DFT results

Calculations on CaPd2As2 (calcium palladium arsenide) [#139] (+3% equibiaxial strain in (001)) with DFT (PBEsol) (remark: without LO-TO splitting) yield a top zone-centre optical mode of 235 1/cm. With MACE-MPA-0 (machine-learned potential), we obtain for Ba2BiSbO6 [R-3] (-0.8% biaxial strain in the (10-10) plane) (remark: without LO-TO splitting) a top zone-centre optical mode of 672 1/cm. Calculations on hafnium germanate (HfGeO4) [#30] with DFT (PBE) (remark: without LO-TO splitting) yield a top zone-centre optical mode of 753 1/cm. Calculations on ReNiAs (rhenium nickel arsenide) [#216] (constrained to the ReNiSb lattice) with MACE-MPA-0 (machine-learned potential) (remark: without LO-TO splitting) yield a top zone-centre optical mode of 102 1/cm. With PBE+D3(BJ), we obtain for yttrium triiodide (YI3) [#162] (remark: without LO-TO splitting) a top zone-centre optical mode of 190 1/cm. With vdW-DF-cx, we obtain for MgSc intermetallic [#221] (remark: without LO-TO splitting) a top zone-centre optical mode of 272 1/cm. With PET-OMAD-S+D3(BJ) (machine-learned potential), we obtain for wurtzite InP [P63mc] (+2% biaxial strain in the (0001) plane, other dimensions held) (remark: without LO-TO splitting) a top zone-centre optical mode of 323 1/cm. When InP (F-43m) is measured, the highest zone-centre phonon is 304 cm⁻¹ (at room temperature, by Raman scattering, on a single crystal). Calculations on Ni3Si [Pm-3m] (on the lattice of Ni3Ge) with DFT (r2SCAN) (remark: without LO-TO splitting) yield a top zone-centre optical mode of 297 1/cm. With DFT (PBEsol), we obtain for CuScGaC2 [P-4m2] (remark: without LO-TO splitting) a top zone-centre optical mode of 526 1/cm. Calculations on MgLi [Pm-3m] (on the lattice of MgAu) with DFT (PBEsol) (remark: without LO-TO splitting) yield a top zone-centre optical mode of 378 1/cm. With PET-OMAD-S (machine-learned potential), we obtain for TiW intermetallic [#221] (remark: without LO-TO splitting) a top zone-centre optical mode of 262 1/cm. With rigid-ion Morse (force field), we obtain for Li2O [Fm-3m] (+1% biaxial strain in the (111) plane) (remark: without LO-TO splitting) a top zone-centre optical mode of 559 1/cm. Experiment gives unstrained Li2O (antifluorite, Fm-3m) a highest zone-centre phonon of 520 cm⁻¹ (powder, Raman spectroscopy). With DFT (r2SCAN), we obtain for titanium monosilicide (TiSi) [#65] (+2.25% equibiaxial strain in (001)) (remark: without LO-TO splitting) a top zone-centre optical mode of 360 1/cm. Calculations on 1T-niobium(IV) telluride [#164] with PBE+D3(BJ) (remark: without LO-TO splitting) yield a top zone-centre optical mode of 259 1/cm. Experimentally, NbTe2 (monoclinic distorted 1T, C2/m) has a highest zone-centre phonon of 254.1 cm⁻¹ (Raman spectroscopy). Calculations on ordered In0.5Ga0.5N [#156] with DFT-LDA (remark: without LO-TO splitting) yield a top zone-centre optical mode of 663 1/cm. Calculations on ordered Ge0.125Si0.875 [#25] with DFT (PBEsol) (remark: without LO-TO splitting) yield a top zone-centre optical mode of 501 1/cm. With PET-OMat-S (machine-learned potential), we obtain for La2TiFeO6 (lanthanum titanium iron oxide) [#123] (remark: without LO-TO splitting) a top zone-centre optical mode of 665 1/cm. Calculations on Hf2S [P63/mmc] (at 4 GPa) with DFT (PBE) (remark: without LO-TO splitting) yield a top zone-centre optical mode of 328 1/cm. With PBE+D3(BJ), we obtain for ordered GaTe0.5Se0.5 [#187] (+1.2% equibiaxial strain in (0001)) (remark: without LO-TO splitting) a top zone-centre optical mode of 288 1/cm. With DFT-LDA, we obtain for ordered Ge0.5Si0.5SSe [#5] (uniaxial strain ε = -0.5% along [001]) (remark: without LO-TO splitting) a top zone-centre optical mode of 515 1/cm. Calculations on ZnLa2P2Te [P-6m2] (+1.5% biaxial strain in the (0001) plane, other dimensions held) with PET-MAD-S 1.6 (machine-learned potential) (remark: without LO-TO splitting) yield a top zone-centre optical mode of 409 1/cm. Calculations on 2H-aluminium nitride (-0.8% equibiaxial strain in (10-10)) with DFT (PBE) (remark: without LO-TO splitting) yield a top zone-centre optical mode of 717 1/cm. Measurements on AlN (F-43m) find a highest zone-centre phonon of 646 cm⁻¹ (film, infrared spectroscopic ellipsometry). Calculations on TeSO6 [#148] (under 4.5 GPa pressure) with DFT (PBEsol) (remark: without LO-TO splitting) yield a top zone-centre optical mode of 799 1/cm. With PET-MAD-S 1.6 (machine-learned potential), we obtain for ordered Cd0.2Hg0.8S [#160] (remark: without LO-TO splitting) a top zone-centre optical mode of 282 1/cm.